[r²SCAN] RbB2PO6 in I-42d, no. 122: mean atomic volume = 11.3 Å^3/atom
[r²SCAN+rVV10] Cs2Pt in P63/mmc, no. 194, spin-paired calculation: mean atomic volume = 36.0 Å^3/atom
[r²SCAN+rVV10] Tb3HfS6 in Pnnm, no. 58: mean atomic volume = 20.7 Å^3/atom
[r²SCAN] BaIr2Si2 in P21/c, no. 14: mean atomic volume = 20.6 Å^3/atom
[r²SCAN] BaSr7Si4O16 in P1, no. 1: mean atomic volume = 14.2 Å^3/atom
[r²SCAN] Ti6Be2BC6 in R-3m, no. 166, spin-paired calculation: mean atomic volume = 9.7 Å^3/atom
[r²SCAN] Hf3GeO8 in P-43m, no. 215: mean atomic volume = 10.7 Å^3/atom
[r²SCAN] PbSc2Te3Se in Pnma, no. 62: mean atomic volume = 29.6 Å^3/atom
[GGA-PBEsol] HfZr2TiHg4 in P4/mmm: mean atomic volume = 19.8 Å^3/atom
[r²SCAN+U] NdCuO3 in R-3c, no. 167: mean atomic volume = 11.2 Å^3/atom
[r²SCAN] NbMo2Al in P4122: mean atomic volume = 15.8 Å^3/atom
[r²SCAN] Cs3SrSiS4I in P21/c, no. 14: mean atomic volume = 35.6 Å^3/atom
[r²SCAN] Co3FeO4 in Pm-3m, no. 221: mean atomic volume = 9.5 Å^3/atom
[r²SCAN] SrFe3NiP12 in R-3, no. 148: mean atomic volume = 14.1 Å^3/atom
[r²SCAN+U+rVV10] Cu(CO)(BF4) in R3m, no. 160: mean atomic volume = 15.9 Å^3/atom
[r²SCAN] La2MgO4 in Pbam, no. 55: mean atomic volume = 14.6 Å^3/atom
[r²SCAN+rVV10] Na2Li2Ca8BiSb3O4 in Pmmm, no. 47: mean atomic volume = 20.3 Å^3/atom
[r²SCAN] Y5Sb4Se in I4/m, no. 87: mean atomic volume = 28.8 Å^3/atom
[r²SCAN] Gd2SbO2 in Cmce: mean atomic volume = 20.6 Å^3/atom
[rev-vdW-DF2] KSrLaTe7 in Cmcm: mean atomic volume = 34.9 Å^3/atom
[r²SCAN] CoBe8Ga in R-3m, no. 166: mean atomic volume = 8.9 Å^3/atom
[r²SCAN] cristobalite-type BPO4 in I-4: mean atomic volume = 10.5 Å^3/atom [lab value: volume 10.38 Å³/atom (diffraction)]
[r²SCAN] AlSiPN4 in P21/m, no. 11: mean atomic volume = 10.6 Å^3/atom
[HSE] ordered Sc0.25Al0.75N in P3m1, no. 156: mean atomic volume = 10.9 Å^3/atom